Crystal	Space group	System	Functional	Remark	Result	experiment
In2SnF6	Fm-3m	-	GGA-PBEsol	without LO-TO splitting	maximum zone-center phonon frequency (no LO-TO splitting) 539 1/cm	-
monoclinic NbTe2	C2/m	-1% biaxial strain in the (100) plane	r²SCAN	-	mean atomic volume 27.3 A^3/atom	unstrained NbTe2 (C2/m): volume 26.20 Å³/atom (diffraction)
WSe3	C2/m	-	TASK	-	theoretical band-gap energy 0.00 eV	-
InGa2Se4	P-42m	+2.4% equibiaxial strain in (100)	GGA-PBEsol	-	theoretical band-gap energy 0.00 eV	-
NaCaIrH6	P42/mmc	-	r²SCAN	-	mean atomic volume 10.3 A^3/atom	-
C15 LaIr2	-	-	r²SCAN	-	K0 188 GPa	-
B2 TiAu	-	P = 5 GPa	HSE06	-	magnetic moment 0.65 μB/atom	-
Rh3MnAs4	Pm	-	MACE-MPA-0 (machine-learned potential)	-	softest optical mode frequency at q = 0 (negative if unstable) 74.46 1/cm	-
V2FePt9	P4/mmm	-	PET-OMat-S (machine-learned potential)	-	second-order elastic constant C44 119.5 GPa; νH 0.321; longitudinal wave speed cL in a polycrystal 4.377 km/s; polycrystalline transverse sound velocity 2.247 km/s; Debye temperature from elastic wave velocities 304.1 K	-
C17Fe5PtO16	P-1	-	r2SCAN+rVV10	-	ΔEf -0.64 eV per atom	-
Ru8Cu	I4/mmm	-	PET-OMat-S (machine-learned potential)	-	second-order elastic constant C44 200.4 GPa; νH 0.264; longitudinal wave speed cL in a polycrystal 6.257 km/s; polycrystalline transverse sound velocity 3.545 km/s; Debye temperature from elastic wave velocities 490.7 K	-
ordered Pb2CdO2Br0.5Cl1.5	P1	+1.5% equibiaxial strain in (010)	DSH	-	theoretical band-gap energy 4.05 eV	-
Ga4In3N7	R3m	-	r²SCAN	-	Debye temperature from elastic wave velocities 482.3 K	-
InGa2Al3As6	P3m1	+1.6% strain along [11-20], no Poisson relaxation	MACE-MPA-0+D3(BJ) (machine-learned potential)	-	strain energy 2.236 meV per atom; stress along the uniaxial loading direction (positive for tension) 1.854 GPa	-
CuSO4	C2/c	-	mBEEF	-	mean atomic volume 13.4 A^3/atom	CuSO4 (Pnma): volume 11.27 Å³/atom (100 K, diffraction)
SnMg3O4	R-3m	-	GGA-PBEsol	-	mean atomic volume 10.8 A^3/atom	-
hexaiodobenzene (C6I6)	-	-2.25% equibiaxial strain in (001)	r2SCAN+D3(BJ)-ATM	-	mean atomic volume 24.8 A^3/atom	unstrained C6I6 (P21/c): volume 25.07 Å³/atom (100 K, diffraction)
BaLaPSe	R3m	-	MACE-MPA-0+D3(BJ) (machine-learned potential)	-	ΔEf -1.75 eV per atom	-
TiMnTe4	C2/m	under biaxial strain of +1.6% in the (100) plane, other dimensions fixed	rev-vdW-DF2	-	magnetic moment 0.51 μB/atom	-
TaNbCo3Cu	R3m	-	MACE-MPA-0 (machine-learned potential)	-	mean atomic volume 12.9 A^3/atom	-
WAlF6	Fm-3m	-	LDA	-	density of states within about 0.2 eV of the Fermi energy 1.742 states/eV per atom	-
Rb2O	Fm-3m	in the K2O lattice	SevenNet-0 (machine-learned potential)	-	longitudinal wave speed cL in a polycrystal 4.056 km/s; polycrystalline transverse sound velocity 1.999 km/s; Debye temperature from elastic wave velocities 236.4 K	-
ScMnGe	P-62m	-	GGA-PBEsol	-	second-order elastic constant C13 87.52 GPa; second-order elastic constant C33 161.9 GPa; second-order elastic constant C44 95.67 GPa; maximum site-projected spin moment 2.221 μB; νH 0.239; longitudinal wave speed cL in a polycrystal 6.080 km/s	-
theta-TaN	-	-	r²SCAN	-	density of states within about 0.2 eV of the Fermi energy 0.029 states/eV per atom	-